isolated slab with 7 metal-atom layers built from bulk P21/c Hf0.5Zr0.5O2 in the (010) orientation, Hf and Zr alternating from plane to plane, clean and uncapped; r2SCAN+rVV10 (remark: not checked against measurements); effective CN in cation plane 1, numbered from the surface inward and averaged over both faces: 5.25; effective CN in cation plane 2, numbered from the surface inward and averaged over both faces: 6.5; effective CN in cation plane 3, numbered from the surface inward and averaged over both faces: 6.6; effective CN in cation plane 4, numbered from the surface inward and averaged over both faces: 6.8
beta-gallium oxide, carbon incorporated on the oxygen sublattice, O sublattice position coordinated by 3 Ga atoms, mean separation 1.87 Å, total spin magnetization 0 μB (charge state 0), 1 μB (charge state -1); DFT (r2SCAN) (remark: one vibration describes it poorly; the host also self-traps holes; such values missed their lab check); free-to-bound emission linewidth at 0 K (hole capture in charge state -1): 0.41 eV
amorphous In-Zn oxide (In:Zn = 2:1), O atom (bonded to 1 In and 3 Zn; to 2 In and 3 Zn without the defect; 3.25 Å from the defect) at an O vacancy (charge +2; the missing O was bonded to 1 In and 3 Zn; nearest metals Zn at 2.0 Å, Zn at 2.0 Å, Zn at 2.3 Å, In at 2.7 Å and In at 3.3 Å); HSE06 on r2SCAN geometries (remark: such values missed their lab check; a learned potential made the glass); ¹⁷O C_Q: -0.94 MHz
clean Al(111), N atom (bonded to 2 C and Hf, and to Al of the surface; one of 2 alike) of intact adsorbed Hf(NMe2)4, surface concentration Γ = 0.91 nm⁻²; r2SCAN+rVV10; min. N-C bond distance: 1.47 angstrom; longest N–C bond: 1.48 angstrom; N–Hf bond length: 2.35 angstrom; adsorbate–surface N–Al bond length: 1.98 angstrom; height h above the top non-H atom of the adsorbate-free slab: 2.5 angstrom
amorphous HfO2 with 6.7 OH/nm², reaction Hf(NMe2)4 → HfC8H24N4(H)* (in which the surface's O-H bond parts, with what it took from the surface in brackets; Hf(NMe2)4 = tetrakis(dimethylamido)hafnium) at a full inhibitor layer of ethanol (bound by EtOH + OH* → C2H5O* + H2O; 5.9 per nm²), 1.19 nm² supercell, gas pressure 10 Pa; transition-state theory on HSE06-D3(BJ)//r2SCAN+rVV10 (remark: not checked against measurements; one patch of a glass that a learned potential made; with estimated vibrations); log10 of the surface reaction rate constant relative to the adsorbed state, k in s⁻¹, T = 250 °C: -14.4
clean (110) surface of RuAl, C atom (in CH3; bonded to 3 H, and to 2 Ru and Al of the surface) of reacted SiMe3(OMe) (split into C3H9OSi (on Al and Ru) and CH3 (on Al and Ru)), surface concentration Γ = 1.00 nm⁻²; r2SCAN ΔSCF on r2SCAN+rVV10 geometries (remark: not checked against measurements; other products may be lower); core-level C 1s binding-energy shift (relative to C bonded to 3 H and O in gaseous SiMe3(OMe), after adding the adsorbate-free surface's work function): -3.22 eV; initial-state part of the C 1s shift (relative to C bonded to 3 H and O in gaseous SiMe3(OMe), after adding the adsorbate-free surface's work function): 0.60 eV; final-state (screening) part of the C 1s shift (relative to C bonded to 3 H and O in gaseous SiMe3(OMe), after adding the adsorbate-free surface's work function): -3.82 eV
free pair of neutral calcium and strontium atoms, lowest electronic state found, relative to the separated-atom limit; scalar-relativistic CCSD(T) (remark: not checked against measurements); pair potential V(r) at r = 0.9 Å: 215.3 eV; pair potential V(r) at r = 1 Å: 144.0 eV; pair potential V(r) at r = 1.1 Å: 99.90 eV; pair potential V(r) at r = 1.2 Å: 70.39 eV; pair potential V(r) at r = 1.3 Å: 50.38 eV; pair potential V(r) at r = 1.4 Å: 36.54 eV
diamond cubic Si (space group Fd-3m), Ag on Si's site next to interstitial H, charge -1, Cs symmetry, local vibrational mode: the highest of 2, mainly a stretch of Si-H; DFT (r2SCAN) (remark: rough, as the stretch pulls hard on its neighbours); mode frequency (harmonic): 1766 cm^-1; harmonic vibrational frequency (64-site supercell, single k-point): 1841 cm^-1; harmonic frequency with the defect's H replaced by D: 1267 cm^-1; harmonic frequency with one ²⁸Si atom 1.55 Å from the defect's H replaced by ³⁰Si: 1764 cm^-1
near-interfacial O_i defect in an a-HfO2/a-SiO2 stack, 1.8 Å into the amorphous HfO2 from interface 2, bonded to 4 Hf at charge +2, bonded to 2 Hf + 1 Si at charge -2, Fermi level at the VBM of amorphous HfO2, against O2 molecules; HISS (remark: one site in one model; includes a wider rearrangement of the stack; the defect moves or rebonds away from this site; not converged with the cell's size; not checked against measurements); defect formation energy in charge state +2: -2.87 eV; defect formation energy in charge state +1: -0.67 eV; defect formation energy in charge state 0: 0.67 eV; defect formation energy in charge state -1: 3.49 eV
MgCu2-type BaPd2; DFT (r2SCAN); a: 8.013 angstrom [lab value: a = 7.953 Å (powder)]
amorphous SiO2 with 4.1 OH/nm², reaction Ru(dmbd)(CO)3 → Ru(dmbd)(CO)2* + CO (Ru(dmbd)(CO)3 = tricarbonyl(2,3-dimethylbutadiene)ruthenium) at a full inhibitor layer of butylphosphonic acid (bound by BuPO3H2 + OH* → PC4H10O3* + H2O; 3.4 per nm²), less one molecule per cell,, 1.45 nm² supercell, gas pressure 10 Pa; transition-state theory on ωB97M-V//r2SCAN+rVV10 (remark: not checked against measurements; from a constrained structure, not a true saddle; one patch of a glass that a learned potential made; the constraint may raise the top; the slab has a lower form; the true top may be higher; with estimated vibrations); log10 of the surface reaction rate constant relative to the adsorbed state, k in s⁻¹, T = 250 °C: -11.7
perovskite-structured KTaO3, stress-free, space group Pm-3m; r2SCAN+rVV10 (remark: not checked against measurements); mean K–X distance (X = bonded atom): 2.816 angstrom; d_min of K bonds: 2.816 angstrom; effective CN of K atoms: 12.0; maximum deviation of potassium from its ideal crystallographic position: 0.00 angstrom; mean Ta–X distance (X = bonded atom): 1.991 angstrom; d_min of Ta bonds: 1.991 angstrom
silicon carbide (space group #186), sulfur substituting for carbon at a double Shockley-type stacking fault on (0001), (6,2) in Zhdanov notation,, 4H polytype, Zhdanov notation read towards the Si face, charge state 0; HSE06 on r2SCAN geometries (VASP) (remark: not checked against measurements; the charge may not stay on the guest; a lower structure may be missing); segregation energy at the site closest to the fault plane (relative to the bulk hexagonal site, negative if bound): -0.887 eV
aqueous-phase reaction of HF with SiH(SiH3)2-SiH3 (Si cluster model) that breaks the Si-Si bond, 3 additional explicit waters, etchant concentration 1 mol/L, associative mechanism, alternative to the lowest-energy path located; LC-ωPBE-D3(BJ)/SMD//B3LYP-D4 (remark: this method missed its lab check); Δ‡G at 25 °C (greatest increase from the reactants or any preceding local minimum): 132.5 kJ mol⁻¹
F_O in a-InGaZnO4, charge +1, as a fluoride ion, with F bonded to Ga at 1.90 Å, Zn at 2.21 Å, In at 2.53 Å; DFT (r2SCAN) (remark: a learned potential made the glass); highest harmonic wavenumber of the defect with the host atoms frozen: 404 cm^-1; Bader charge on that F atom: -0.79 e
electron-induced dipolar dissociation of gaseous CH2FCH2 into H⁻ and C2H3F⁺, parent molecule: 2-fluoroethyl radical; r2SCAN-D4//ωB97X-D3(BJ) (remark: not checked against measurements); 0 K thermochemical threshold energy: 10.86 eV